Computed values

silicon carbide (SiC) [Amm2, No. 38]; non-SCC DFTB (tight binding); atomic volume: 11.3 Å3/atom; vs observed: SiC (R3m): volume = 10.33 Å³/atom (diffraction)
YNi4ZnSn2 [R-3m, No. 166]; SevenNet-0 (machine-learned potential); atomic volume: 16.0 Å3/atom
HgVO3 [P-1, No. 2]; PET-MAD-S 1.6+D3(BJ) (machine-learned potential); atomic volume: 14.1 Å3/atom
LaAgF4 [P4/mmm, No. 123]; DFT-PBEsol; atomic volume: 15.7 Å3/atom
zinc aluminate (ZnAl2O4) [Cmcm, No. 63]; rigid-ion Morse (force field); atomic volume: 8.4 Å3/atom; vs observed: ZnAl2O4 (Fd-3m): volume = 9.44 Å³/atom (diffraction)
Ta10CuPd [P-1, No. 2]; DFT-HSE06; atomic volume: 17.4 Å3/atom
Cs2U2HfTiTe10 [P2/m, No. 10]; DFT-PBEsol; atomic volume: 32.4 Å3/atom
zinc tantalate (ZnTa2O6) [Imm2, No. 44]; r2SCAN+rVV10; atomic volume: 12.0 Å3/atom; vs observed: ZnTa2O6 (Pbcn): volume = 11.32 Å³/atom (diffraction)
Ta2V2Si4As3P [I4mm]; DFT-HSE06; atomic volume: 14.7 Å3/atom
germanium telluride (GeTe) [C2/m, No. 12]; rVV10; atomic volume: 32.4 Å3/atom; vs observed: GeTe (Fm-3m): volume = 26.81 Å³/atom (diffraction)
VFe8 [I4/mmm, No. 139]; MACE-MPA-0 (machine-learned potential); atomic volume: 12.0 Å3/atom
Ba3ScAlBi4 [Cm, No. 8]; DFT-PBEsol; atomic volume: 36.2 Å3/atom
InAlSb2 [P-4m2]; DFT-r2SCAN; atomic volume: 32.2 Å3/atom
BaCaCdAsBi [Cmc21, No. 36]; PET-OMAD-S (machine-learned potential); atomic volume: 30.6 Å3/atom
Co6LiZnGa4 [I4/mmm, No. 139]; DFT-HSE06; atomic volume: 11.3 Å3/atom
NbV3O10 [Pm, No. 6]; HSE06+D3; atomic volume: 12.0 Å3/atom
SrInP [P4/nmm, No. 129]; PET-OMat-S (machine-learned potential); atomic volume: 29.6 Å3/atom
Ti2NbB4 [Immm, No. 71]; DFT-PBEsol; atomic volume: 9.8 Å3/atom
CuAuIn [Imma, No. 74]; DFT-r2SCAN; atomic volume: 19.1 Å3/atom
SrAuBi [F-43m]; DFT-r2SCAN; atomic volume: 30.3 Å3/atom; vs observed: SrAuBi (P63/mmc): volume = 28.80 Å³/atom (diffraction)
TaVO5 [P4/n, No. 85]; DFT-PBEsol; atomic volume: 13.1 Å3/atom; vs observed: TaVO5 (Pnma): volume = 16.19 Å³/atom (diffraction)
Zr2MoB6 [P6/mmm]; DFT-PBEsol; atomic volume: 9.5 Å3/atom
YHfCoAs2 [P63mc, No. 186]; PET-OMat-S+D3(BJ) (machine-learned potential); atomic volume: 18.2 Å3/atom
MgLaPd [P-62m, No. 189]; DFT-r2SCAN; atomic volume: 24.0 Å3/atom
Fe2Pd2Ni3Pt3 [P1, No. 1]; PET-OMat-S (machine-learned potential); atomic volume: 13.5 Å3/atom
WMoC [P-3m1, No. 164]; DFT-PBEsol; atomic volume: 12.3 Å3/atom
Hf2Ir6B [Fm-3m, No. 225]; MACE-MPA-0 (machine-learned potential); atomic volume: 14.7 Å3/atom
Cr12Sn3Si [Fm-3, No. 202]; r2SCAN+rVV10; atomic volume: 12.8 Å3/atom
Mg3Tl4Al2 [C2/m]; r2SCAN+rVV10; atomic volume: 23.3 Å3/atom
K3RbAuBr2Cl [Pm, No. 6]; PET-OMAD-S (machine-learned potential); atomic volume: 35.5 Å3/atom
Be2SiCN4 [I-4]; DFT-HSE06; atomic volume: 7.2 Å3/atom
Cs2AgCuBr6 [I4/mmm]; DFT-PBEsol; atomic volume: 30.3 Å3/atom